Calculated properties

r²SCAN gives Ti₃Ni₃PtAs₄ (Cm) a volume of 16.4 Å³/atom. MACE-MPA-0 (machine-learned potential) gives HfPdAgAl (P4̄2m) a volume of 17.3 Å³/atom. DFT-LDA predicts that Pd₆NiBi (P4/mmm) (-1% uniaxial deformation along [001]) has a volume of 14.8 Å³/atom. PBE0-1/3+SOC predicts that Cd₂Hg₂STe₃ (P3m1) has a volume of 32.3 Å³/atom. vdW-DF-cx predicts that PbTiH₄ (R3̄m) has a volume of 10.9 Å³/atom. HISS gives ScCu₂O₄ (I4₁/a) a volume of 9.8 Å³/atom. DFT-LDA predicts that Sc₃CoAg₂ (Cmmm) has a volume of 17.0 Å³/atom. r²SCAN gives ordered Sn₀.₅Ge₀.₁₂₅Si₀.₃₇₅ (P3m1) (pressure: 3 GPa) a volume of 26.1 Å³/atom. GGA-PBEsol gives InTe₂ (P3̄m1) (-1% isotropic strain within the (101̄0) plane) a volume of 29.1 Å³/atom. GGA-PBEsol predicts that Ta₃FeNi (Cmme) has a volume of 14.9 Å³/atom. r²SCAN predicts that CsCl-type iron monoaluminide (-0.8% isotropic strain within the (111) plane) (remark: doubtful: the cell's symmetry or starting geometry may have kept it from a lower structure) has a volume of 12.6 Å³/atom. As measured, unstrained FeAl (Pm-3m) has a volume of 12.32 Å³/atom (diffraction). OFR2 predicts that Ce₂Se₂BrCl (P4̄m2) (+1% uniaxial deformation along [001]) has a volume of 24.8 Å³/atom.